First-principles data

1. Al1 Cl1 O1 [Pmmn], nitrogen incorporated on the oxygen sublattice, site fraction 1/8: rev-vdW-DF2 total magnetic moment per cell 0.999 μ_B, maximum local spin moment 0.454 μ_B
2. Cd1 N2 Zr1 [R$\bar{3}$m], (10$\bar{1}$0) surface, d$_{slab}$ = 5.7 Å: GGA-PBEsol specific surface energy 1.97 J/m²
3. 1T-TiSe$_2$: LDA volume 20.1 Å^3/atom [experiment: volume = 21.60 Å³/atom (diffraction)]
4. Ta1 W5 [P2/m], (100) surface, d$_{slab}$ = 10.9 Å: LDA average distance from each atom to its closest neighbor 2.616 Å, slab thickness d between the centres of the outermost atoms 9.532 Å, minimum interatomic distance 2.486 Å
5. Hf1 Te2 [P$\bar{3}$m1]: LDA DOS near E$_F$ (about ±0.2 eV) 0.307 states/eV per atom, average electron speed at the Fermi level 5.147 10⁵ m/s
6. InGa3Te2Se2 [P3m1]: PBE+D3(BJ) a-axis length 3.996 Å, cell parameter along the c axis 16.38 Å
7. ordered Ge$_{0.75}$Si$_{0.25}$ [P3m1], neutral germanium vacancy (site 3 of 6), Si-rich environment, 32 atoms per supercell: GGA-PBE E$_f$ 2.18 eV
8. MoAlB MAB phase [Cmcm], gallium incorporated on the aluminum sublattice, 25% Ga-doped: GGA-PBE DOS near E$_F$ (about ±0.4 eV) 0.230 states/eV per atom
9. Mg5 O7 Zn2 [I4/mmm], gallium incorporated on the magnesium sublattice (site 1 of 3), 20% Ga-doped: GGA-PBE a-axis length 3.048 Å, cell parameter along the c axis 30.75 Å, mean distance between the dopant and its 6 nearest neighbours 2.222 Å, ΔV/V (per-atom volumes) 4.422 %
10. t-HfO$_2$, (101) surface, d$_{slab}$ = 11.7 Å: WC EA 2.65 eV [experiment: HfO2 (phase not stated): electron affinity = 2.7 eV]
11. As2 Te3 [C2/m], two-dimensional structure, number of layers: 2: PBE+D3(BJ) cleavage energy 0.61 J/m²
12. Ge2 Ni1 Pd1 [Pmn2$_1$]: GGA-PBE DOS near E$_F$ (about ±0.4 eV) 0.309 states/eV per atom
13. ordered Hf$_{0.25}$Zr$_{0.25}$Ti$_{0.5}$O$_2$ [Pm]: MACE-MPA-0 (machine-learned potential) (remark: doubtful) Debye temperature Θ$_D$ from the average sound velocity 337.6 K
14. C3 Si5 [P$\bar{4}$3m], manganese incorporated on the silicon sublattice (next to 4 Si), site fraction 1/20: r²SCAN a-axis length 4.636 Å, mean distance between the dopant and its 4 nearest neighbours 2.228 Å, ΔV/V (per-atom volumes) -0.546 %
15. Al1 N2 Y1 [R$\bar{3}$m], mercury incorporated on the yttrium sublattice, site fraction 1/7: SCAN calculated max. energy gap near E$_F$ 1.222 eV, calculated electronic gap between occupied and empty levels 0.000 eV
16. YSc2N3 [P-3m1], (10-10) surface, 8.5 Å film: LDA WF 3.92 eV